Task: estimate the HSEsol result for titanium niobium nitride (Ti2Nb3N5) (P-6m2).
Answer: calculated bandgap 0.00 eV

Q: What does r2SCAN give for VTaGe4 (C2/m) (at 10 GPa)?
A: The maximum first-shell Ge–neighbour separation r_max is 3.384 Å and the volumetric change is -5.604 %.

Task: estimate the HSE06 result for magnesium lutetium oxide (MgLu3O) (Pmmm).
Answer: N(E) within ~0.2 eV of EF 0.464 states/eV per atom, GH 38.28 GPa, isotropic Young's modulus in the Voigt–Reuss–Hill (VRH) scheme 96.39 GPa, Poisson's ratio νH in the Hill approximation 0.259, isotropic aggregate VP 3.699 km/s and vt (polycrystal) 2.109 km/s

Task: estimate the r2SCAN+D3(BJ) result for RhO2F6 (P-1) (8 GPa).
Answer: V/N 10.7 A^3/atom
Experimentally, RhO2F6 (P-1) at ambient pressure has a volume of 12.90 Å³/atom (diffraction).

Task: estimate the WC result for Ti3NbC3N (Amm2).
Answer: N(E) within ~0.2 eV of EF 0.330 states/eV per atom

Q: What does LDA give for Ta2CTe2 (R-3m)?
A: The N(E) within ~0.2 eV of EF is 0.235 states/eV per atom.

Task: estimate the r2SCAN-L result for Ba2BiSbO2Te3 (Cm).
Answer: formation energy referenced to the C2/m phases of Ba2Bi2O2Te3 and Ba2Sb2O2Te3 -0.115 meV/atom

Task: estimate the r2SCAN result for cobalt hafnium silicide (Co2HfSi2) (I4/mmm) (ε_biax = +3% in the (100) plane).
Answer: c 9.842 Å, ρ 8.644 g/cm^3, mean nearest-neighbour distance 2.359 Å, smallest first-neighbour distance of silicon 2.227 Å, maximum first-shell Si–neighbour separation r_max 2.395 Å and relative change in the (100) interplanar spacing -2.300 %